DFT results

DFT (PBEsol) run on LiMgVO4 [Cmcm], Pt substituting for Li, 1 in 4 finished: computed widest gap near the Fermi level = 1.499 eV, computed gap between filled and empty levels = 0.131 eV; vs lab value: undoped LiMgVO4 (Cmcm): band gap = 3.43 eV (powder, UV-Vis diffuse reflectance)
DFT (LDA) run on cobalt monoarsenide(001) slab [Pnma], 11.7 Å thick layer finished: work function = 4.95 eV
DFT (PBE) run on ordered Cd0.2Hg0.8S [I-4m2] finished: volume = 26.8 Å³ per atom
PBEsol+U run on Ge2O8TiZr [C222] finished: computed band gap = 3.10 eV
rVV10 run on manganese thiophosphate [C2/m], 2D sheet, 2L (remark: not the ground state) finished: cleavage energy = 0.34 J/m²
DFT (PBEsol) run on Li2NbO6Ta(010) slab [Amm2], 9.8 Å thick layer finished: mean distance to the nearest neighbour = 1.884 Å, distance between the film's outermost nuclei = 9.138 Å, shortest distance between two atoms = 1.764 Å
DFT (r2SCAN) run on zinc-blende iron mononitride(110) slab [F-43m], 6.0 Å thick layer (remark: doubtful: it includes the strain energy of another functional's geometry) finished: surface energy = 1.74 J/m²
DFT (PBEsol) run on AsBr3Sr3 [Pm-3m] finished: bulk modulus = 33 GPa
DFT (PBEsol) run on C49 HfSi2 [Cmcm] finished: volume = 16.0 Å³ per atom; vs lab value: volume = 16.23 Å³/atom (diffraction)
DFT (PBE) run on stishovite (silicon(IV) oxide) [P42/mnm] finished: volume = 8.1 Å³ per atom; vs lab value: volume = 7.75 Å³/atom (diffraction)
DFT (PBE) run on ilmenite-type calcium metastannate finished: elastic constant C44 = 52.72 GPa, Poisson's ratio (Hill average) = 0.302, longitudinal speed of sound in a polycrystal = 6.261 km/s, transverse speed of sound in a polycrystal = 3.335 km/s, elastic Debye temperature = 461.7 K; vs lab value: CaSnO3 (orthorhombic, Pnma): longitudinal speed of sound = 6.97 km/s (polycrystal), transverse speed of sound = 4.02 km/s (polycrystal)
DFT (PBE) run on phenacite-type trigermanium tetranitride, neutral N-site vacancy (V(N)) (site 2 of 2), supercell size: 28 atoms (remark: doubtful) finished: net spin moment of the cell = 0.406 μB, largest spin moment on one atom = 0.050 μB
GLLB-SC run on InTe [P63/mmc], sheet, 1 layer finished: computed smallest direct gap = 2.705 eV; vs lab value: InTe (P63/mmc): band gap = 2.1 eV (film, 1 layer, scanning tunnelling spectroscopy)
PET-OMat-S (machine-learned potential) run on As2BaMnNb(100) slab [I-4m2], 6.0 Å thick layer finished: surface energy = 1.04 J/m²
DFT (PBE) run on Pt [Fm-3m], (110) surface, 4.2 Å film finished: work function = 5.33 eV; vs lab value: work function = 5.5 eV (single crystal, (110) face)
DFT (PBE) run on AlAsCuI [I212121], substitutional S impurity at the As site (S(As)), 25% S doping finished: computed gap between filled and empty levels = 0.000 eV
SCAN run on strontium titanium trioxide [Amm2] finished: computed widest gap near the Fermi level = 2.335 eV, computed gap between filled and empty levels = 2.335 eV; vs lab value: SrTiO3 (Pm-3m): band gap = 3.2 eV (298 K)
DFT (PBEsol) run on Al2InS6Sc [R3], substitutional Hg impurity at the Al site (Hg(Al)) (site 2 of 2), 12.5% Hg doping finished: computed widest gap near the Fermi level = 1.658 eV, computed gap between filled and empty levels = 0.000 eV
r2SCAN+rVV10 run on SnGeSe2 [Pmc21] (remark: doubtful: it includes the strain energy of another functional's geometry) finished: formation energy = -0.34 eV per atom
HSE06@PBE run on ordered Ga0.75Al0.25N [Pmc21] finished: computed band gap = 3.47 eV; vs lab value: Ga0.75Al0.25N (alloy, P63mc): band gap = 3.95 eV (film, 106 nm, 300 K, spectroscopic ellipsometry)
DFT (PBEsol) run on AlPt, thin film exposing the (001) face, around 7 angstroms thick, outermost aluminum swapped out for nickel finished: density of states within about 0.2 eV of the Fermi level = 0.810 states/eV per atom, spin polarisation near the Fermi level = -17.79 %, largest spin moment on one atom = 0.186 μB
DFT (LDA) run on Al4CuPt [I422], substitutional Sn impurity at the Al site (Sn(Al)), 1 in every 16 substituted finished: lattice constant a = 6.083 Å, lattice constant c = 4.948 Å, mean distance from the doped site to its 15 nearest neighbours = 3.024 Å, change in volume per atom = 1.928 %
SevenNet-0 (machine-learned potential) run on O5Pb2SnZn [P3m1], substitutional N impurity at the O site (N(O)) (site 2 of 5), 1 in every 20 substituted (remark: doubtful: it includes the strain energy of another functional's geometry) finished: substitution energy = 3.31 eV
DFT (PBE) run on Co2AlO4 [Imma], neutral O vacancy (next to 2 Al and 2 Co), 28-atom cell finished: net spin moment of the cell = 0.001 μB, largest spin moment on one atom = 2.449 μB